DFT-PBEsol predicts that La9Fe2Sn3 (P-3m1) has a volume of 28.6 Å³ per atom. DFT-PBEsol predicts that monoclinic Ag3Pd5 (C2/m) (C2/m order with 46% unlike pairs) has a volume of 15.3 Å³ per atom. Experiment gives Cr3S4 (C2/m) a volume of 15.71 Å³/atom (diffraction). mBEEF gives rhombohedral Cr3S4 (R-3) a volume of 16.2 Å³ per atom. DFT-PBEsol predicts that Ga4Al2PSb5 (P3m1) has a volume of 27.2 Å³ per atom. DFT-PBEsol gives monoclinic Mg3Nb2O8 (C2/m) a volume of 11.7 Å³ per atom. DFT-PBEsol predicts that Au2SiSe2S (Cmc21) has a volume of 25.2 Å³ per atom. PET-OMAD-S (machine-learned potential) gives Cu4CdHgSn2Te8 (Amm2) (at 4 GPa) a volume of 27.6 Å³ per atom. rev-vdW-DF2 gives monoclinic Sn2Ge2SeTe3 (Pm) (-1.6% uniaxial strain along [010]) a volume of 28.8 Å³ per atom. DFT-PBEsol gives monoclinic Rb4BeAsP (Cm) a volume of 36.1 Å³ per atom. DFT-PBEsol gives monoclinic Rb2SrSn2S4 (C2/m) a volume of 29.5 Å³ per atom. r2SCAN-L predicts that orthorhombic InAl7N2P6 (Pmm2) (-1.2% uniaxial strain along [010]) has a volume of 17.9 Å³ per atom. r2SCAN+D3(BJ) predicts that triclinic C12H10N2Te2 (P1) (at 1.5 GPa) has a volume of 10.7 Å³ per atom. DFT (r2SCAN) gives rhombohedral K2FeRuO6 (R3m) (-0.5% uniaxial strain along [0001]) a volume of 13.5 Å³ per atom. r2SCAN+D3(BJ) gives trigonal ZrPt2S2Se4 (P-3m1) a volume of 21.9 Å³ per atom. DFT (r2SCAN) gives rhombohedral Cd2Zn2STe3 (R3m) a volume of 29.4 Å³ per atom. DFT-PBEsol gives tetragonal ScAuIn5 (P4/mmm) (-2% uniaxial strain along [001]) a volume of 22.8 Å³ per atom.